First-principles data

Crystal, Space group, System, experimental value, Theory, Remark, Volume [A^3/atom]
CO2, "R-3c, rhombohedral", at 1 GPa, "CO2 (Pa-3) at ambient pressure: volume 14.82 Å³/atom (150 K, diffraction)", HSE06+D3, -, 13.7
Sn3CuO4, "I4mm, tetragonal", -, -, rVV10, not the ground state, 18.1
AgCuC4N6, "Amm2, orthorhombic", +2% biaxial strain in the (001) plane, -, DFT (PBEsol), -, 14.5
HgAg2GeS4, "I-42m, tetragonal", -, -, DFT (r2SCAN), -, 23.1